Simulation summary

Task: estimate the DFT (LDA) result for TiTa₂ (I4/mmm).
Answer: density of electronic states g(E) within roughly 0.4 eV on either side of the Fermi level 1.627 states/eV per atom

Task: estimate the r²SCAN+rVV10 result for a sheet of Mo2STe3 (C2/m) (1 layer).
Answer: cleaving energy 0.35 J m-2

Task: estimate the PBEsol+SOC result for a neutral Fe vacancy (V_{Fe}) in Ba₃LaFe₂O₉ (P3̄m1) (30-atom cell).
Answer: density of electronic states g(E) within roughly 0.4 eV on either side of the Fermi level 0.534 states/eV per atom, cell spin magnetic moment 9.921 μ_B, largest local magnetic moment (spin contribution) 2.338 μ_B and largest magnitude of the atomic orbital moment μL 0.007 μ_B

Q: What does DFT (LDA) give for SrMgPdSi2 (I-4m2) (remark: doubtful: it includes the strain energy of another functional's geometry)?
A: The E_f is -0.62 eV/atom.

Task: estimate the GAM result for ZnFePO₅ (P1̄).
Answer: largest local magnetic moment (spin contribution) 3.978 μ_B

Q: What does DFT (PBEsol) give for a neutral O vacancy (V_{O}) in Ru₂BiO₆ (P3̄1m) (27-atom cell)?
A: The density of electronic states g(E) within roughly 0.4 eV on either side of the Fermi level is 0.734 states/eV per atom.

Task: estimate the hybrid DFT (HSE06) result for the (112̄0) surface plane of tantalum hemicarbide (P3̄1m) (10.7 Å film).
Answer: calculated energy gap 0.00 eV
Measurements on bulk Ta2C (hexagonal L'3 type, P63/mmc) find a band gap of 0 eV (a metal, no gap).

Task: estimate the hybrid DFT (HSE06) result for the (100) surface of Li5CuO4 (P-1) (9.9 Å film).
Answer: conduction band minimum below the vacuum level 2.56 eV

Q: What does DFT (PBEsol) give for the (110) surface plane of WPt₂Ge₃ (Pmc2₁) (10.1 Å film)?
A: The work function φ is 4.74 eV.

Task: estimate the DFT (PBEsol) result for ordered Sn₀.₆Ge₀.₄ (Imm2).
Answer: density of electronic states g(E) within roughly 0.4 eV on either side of the Fermi level 0.107 states/eV per atom

Q: What does rVV10 give for a neutral S vacancy (V_{S}) (site 3 of 6) in ordered HfS₁.₂Se₀.₄Te₀.₄ (Cm) (30-atom cell) (remark: doubtful: it relaxed to a cell whose proportions differ from the given one's by over 8%)?
A: The density of electronic states g(E) within roughly 0.4 eV on either side of the Fermi level is 0.358 states/eV per atom.

Task: estimate the r²SCAN+SOC result for Al substituting for Zn in ZnInSn (F-43m) (1 in 8).
Answer: density of electronic states g(E) within roughly 0.4 eV on either side of the Fermi level 0.428 states/eV per atom

Q: What does r²SCAN+SOC give for a S-on-P substitution (S_{P}) in SrRh₂P₂ (I4/mmm) (1 in 10) (remark: doubtful: it includes the strain energy of another functional's geometry)?
A: The substitutional energy is 0.05 eV.

Task: estimate the hybrid DFT (HSE06) result for a Rb-on-Ba substitution (Rb_{Ba}) in Ba₂HfTaO₆ (Fm3̄m) (1 in 8).
Answer: density of electronic states g(E) within roughly 0.4 eV on either side of the Fermi level 0.152 states/eV per atom

Task: estimate the DFT (PBEsol) result for a neutral Si vacancy (next to 1 Si and 3 Sn) in Sn5Ge3Si4 (P1) (24-atom cell).
Answer: calculated energy gap between occupied and unoccupied states 0.000 eV

Task: estimate the DFT (r2SCAN) result for Fe4RuSi7 (Amm2) (far pair).
Answer: shortest Ru–Ru distance 3.764 Å

Q: What does PBEsol+SOC give for the (111) surface plane of L12 PtNi₃ (Pm3̄m) (4.2 Å film)?
A: The density of electronic states g(E) within roughly 0.2 eV on either side of the Fermi level is 1.824 states/eV per atom, the largest local magnetic moment (spin contribution) is 0.708 μ_B and the largest magnitude of the atomic orbital moment μL is 0.113 μ_B.

Q: What does MACE-MPA-0 (machine-learned potential) give for the (100) surface of AgAl3 (Pmmn) (7.3 Å film)?
A: The surface energy γ is 0.84 J m-2.

Q: What does hybrid DFT (HSE06) give for the (11-20) surface of FrRuF6 (R-3m) (4.1 Å film)?
A: The largest local magnetic moment (spin contribution) is 1.896 μ_B.

Q: What does hybrid DFT (HSE06) give for a Sb-on-Ge substitution (Sb_{Ge}) in ordered WGe₀.₅Si₁.₅ (P2₁/m) (1 in 4) (remark: doubtful: it includes the strain energy of another functional's geometry)?
A: The substitutional energy is 1.85 eV.

Q: What does DFT (r2SCAN) give for a neutral Y vacancy in Mg3Y3CuZnGa (P3) (27-atom cell)?
A: The average outward displacement of the defect's nearest neighbors is -0.015 Å and the largest host-atom relaxation distance is 0.186 Å.

Task: estimate the SevenNet-0 (machine-learned potential) result for MgSnP (P4/nmm).
Answer: bulk modulus B0 30 GPa

Q: What does hybrid DFT (HSE06) give for I substituting for Te in PbCd3Se3Te (Pmm2) (1 in 4)?
A: The substitutional energy is 1.11 eV.

Q: What does DFT (PBEsol) give for the (001) surface of rock-salt ThC (Fm-3m) (7.9 Å film)?
A: The surface energy γ is 1.05 J m-2.

Task: estimate the HISS+SOC result for Cu₂HgGeS₃Te (Cm).
Answer: calculated energy gap 1.27 eV

Q: What does DFT (PBEsol) give for NaF3 (R-3m)?
A: The single-crystal elastic constant C11 is 33.40 GPa, the single-crystal elastic constant C12 is 18.93 GPa, the single-crystal elastic constant C13 is 24.76 GPa, the single-crystal elastic constant C33 is 77.63 GPa and the single-crystal elastic constant C44 is 0.82 GPa.

Q: What does DFT (r2SCAN) give for a Cl-on-S substitution (Cl_{S}) (site 2 of 2) in silver aluminum sulfide (Pna2₁) (1 in 16)?
A: The calculated largest Eg near the Fermi energy is 2.472 eV and the calculated energy gap between occupied and unoccupied states is 0.000 eV.
In experiments on undoped AgAlS2 (chalcopyrite, I-42d), the band gap is 3.13 eV.

Q: What does mBEEF give for ordered Y₃Sc₀.₅Ga₀.₅N₄ (P2/m)?
A: The calculated largest Eg near the Fermi energy is 0.914 eV and the calculated energy gap between occupied and unoccupied states is 0.914 eV.

Q: What does HISS give for ScTi7In2C4P2 (P3m1) (middle pair)?
A: The density of electronic states g(E) within roughly 0.4 eV on either side of the Fermi level is 0.343 states/eV per atom.

Q: What does DFT (r2SCAN) give for a Se-on-Si substitution (Se_{Si}) (site 1 of 2) in beta-B₃Si (1 in 16)?
A: The calculated largest Eg near the Fermi energy is 1.199 eV and the calculated energy gap between occupied and unoccupied states is 1.199 eV.
In experiments on undoped B3Si (Imma), the band gap is 2.0 eV (diffuse reflectance).

Task: estimate the hybrid DFT (HSE06) result for a neutral Ag-on-S antisite (Ag_{S}) in NaAg₃HfS₄ (P4̄3m) (36-atom cell).
Answer: calculated largest Eg near the Fermi energy 2.172 eV, calculated energy gap between occupied and unoccupied states 0.000 eV, cell spin magnetic moment 1 μ_B and largest local magnetic moment (spin contribution) 0.151 μ_B

Q: What does optB88-vdW give for a neutral Se-on-As antisite (Se_{As}) (site 3 of 3) in Sc₆As₅Se (C2/m) (36-atom cell)?
A: The density of electronic states g(E) within roughly 0.4 eV on either side of the Fermi level is 0.275 states/eV per atom.